Na₂Ga₂GeS₆ (space group Fdd2) / r2SCAN / calculated largest gap near E_F: 3.251 eV / calculated gap between the highest occupied and lowest unoccupied levels: 3.251 eV [lab value: band gap 3.1 eV]
RbK3Au2P2 (space group Pm), neutral Rb-on-Au antisite, 32-atom cell, from the pure elements / HSE06 (remark: doubtful: it includes the strain energy of another functional's geometry) / formation energy: 2.45 eV
MnRu2Sn (space group Fm-3m), (110) surface, 4.3 Å film / r2SCAN (remark: not the ground state; doubtful) / near-Fermi-level density of states (DOS, window half-width ≈ 0.2 eV): 0.782 states/eV per atom / electron spin polarization in an energy window around E_F: 37.09 % / largest atomic spin magnetic moment: 4.080 Bohr magnetons
BiSbSe₂Te (space group P2₁/m) / rVV10 / lowest optical phonon frequency at Γ (imaginary shown as negative): 36.96 cm-1
SrCa₂Au₃ (space group P4/mmm) / MACE-MPA-0 (machine-learned potential) / formation energy per atom: -0.77 eV atom⁻¹
CeNi₄B (space group P6/mmm), neutral Ni vacancy (6-fold site), supercell size: 36 atoms, reference: pure elements / PBEsol / formation energy: 1.38 eV
Ba₈SbAs₃H₄ (space group I4mm) / PET-MAD-S 1.6 (machine-learned potential) / transverse wave speed c_T in a polycrystalline solid: 1.925 km s⁻¹ / Debye temperature (elastic): 205.9 K
Mg₃Ir₂PdIn₃, (101̄0) slab, ca. 13 Å thick, in the ordered crystal's own setting, outermost In sites occupied by Ga / SOGGA / near-Fermi-level density of states (DOS, window half-width ≈ 0.2 eV): 0.397 states/eV per atom
MgPb4S2Se3 (space group Cm), In substituting for Pb (site 4 of 4), 1 in 12 / r2SCAN+SOC / calculated largest gap near E_F: 0.408 eV / calculated gap between the highest occupied and lowest unoccupied levels: 0.000 eV
Ca₂Pt₄NiGe₃ (space group P4̄m2), neutral interstitial H, supercell size: 30 atoms, reference: pure elements / PET-MAD-S 1.6 (machine-learned potential) / formation energy: -0.09 eV
stannite Cu₂HgSnSe₄, Ru dopant on a Cu site, on 1 of 8 sublattice sites / r2SCAN+rVV10 (remark: doubtful: it includes the strain energy of another functional's geometry) / ΔE_sub: 2.27 eV
CrSb3S8 (space group R-3m), sheet, 1 layer / rVV10 / work function: 5.65 eV